fergusonite LaNbO4 [C2/c], +1.6% uniaxial strain along [001] | M11 | computed direct gap E_g,dir: 11.24 eV [measured: unstrained LaNbO4 (monoclinic fergusonite, C2/c): band gap 4.35 eV (powder, UV-vis diffuse reflectance)]
ordered CaAl2Se0.5S3.5 [Pm, #6] | TPSS (remark: doubtful) | effective mass of electrons: 0.69 m₀
CaPtSi2 [P6_3/mmc, #194], lattice parameters set to CaNiSi2 values | r2SCAN meta-GGA | DOS within ~0.2 eV of E_F: 0.347 states/eV per atom
HfRuBr6 [P-31m, #162] | HSE06+D3 | computed bandgap energy: 3.10 eV
TiSnTe [P4/nmm] | DFT (PBEsol) | computed bandgap energy: 0.00 eV
LaAlIn2O6 [R-3, #148] | r2SCAN meta-GGA | density ρ: 5.864 g/cc | average nearest-neighbour interatomic distance: 2.035 Å | a: 5.336 Å | unit cell dimension c: 16.93 Å | average distance from the In site to its 3 nearest neighbors: 2.104 Å
Ca2MgRh2 [Immm] | DFT (PBEsol) | bulk modulus B_0: 69 GPa
RbLi2Bi [Pmmn, #59] | WC (remark: doubtful: the gap is so narrow that the bands may be inverted) | effective mass of electrons: 0.08 m₀
zinc-blende SiGe [F-43m], +2.25% uniaxial strain along [110] | PET-OMat-S (machine-learned potential) | volume per atom: 22.2 A^3/atom
HfZrSnC [P-3m1, #164] | DFT (PBEsol) | volume per atom: 17.3 A^3/atom
Ge2Si [P-3m1, #164] | DFT (PBEsol) | computed direct gap E_g,dir: 0.370 eV
Pd5CdAs [P4/mmm, #123] | PET-MAD-S 1.6 (machine-learned potential) | volume per atom: 16.1 A^3/atom
AcLaTl2Se2S2 [P2/m] | DFT (PBEsol) | enthalpy of formation: -1.43 eV atom⁻¹
Nb2WB6 [R-3m, #166] | r2SCAN meta-GGA | volume per atom: 9.1 A^3/atom
BaLaZn2Ga2 [P-3m1, #164] | SevenNet-l3i5 (machine-learned potential) | G_H: 14.27 GPa | modulus of elasticity (Hill average): 38.47 GPa | elastic stiffness c11: 76.70 GPa | elastic stiffness c12: 31.07 GPa | elastic stiffness c13: 32.55 GPa | elastic stiffness c33: 46.09 GPa
ordered NaCl0.5Br0.5 [P4/mmm, #123] | PET-MAD-S 1.6 (machine-learned potential) | volume per atom: 24.2 A^3/atom
ordered Ba0.2Sr0.8O [C2/m, #12] | DFT (PBEsol) | total (electronic + ionic) dielectric constant: 24.8
NiSiP [F-43m] | r2SCAN meta-GGA | DOS within ~0.2 eV of E_F: 0.507 states/eV per atom | mean Fermi speed: 5.890 10⁵ m/s
PdF4 [Fdd2, #43], +2.4% biaxial (001) strain at constant perpendicular cell length | optB88-vdW | strain energy: 5.247 meV atom⁻¹ | direction-averaged in-plane stress σ_ip (positive for tension): 2.881 GPa
Ti2PtPdIn2 [P-6m2, #187] | HSE06 hybrid DFT | DOS within ~0.2 eV of E_F: 0.471 states/eV per atom
Y6Si3TeS2 [C2/m, #12] | HSE06 hybrid DFT | volume per atom: 24.3 A^3/atom
L21 MnCo2Al | AM05 | lowest optical-branch frequency at the BZ center (negative for an imaginary mode): 248.6 cm^-1
Ba2SrCu6Al3 [C2/m, #12] | r2SCAN meta-GGA | maximum phonon frequency at Γ (simulation cell): 317.9 cm^-1 | ΔE_mix vs. R-3m BaCu2Al and R-3m SrCu2Al: 3.612 meV atom⁻¹
Bi3S3O2 [I4/mmm, #139] | SCAN+rVV10 (remark: doubtful: it includes the strain energy of another functional's geometry) | enthalpy of formation: -0.73 eV atom⁻¹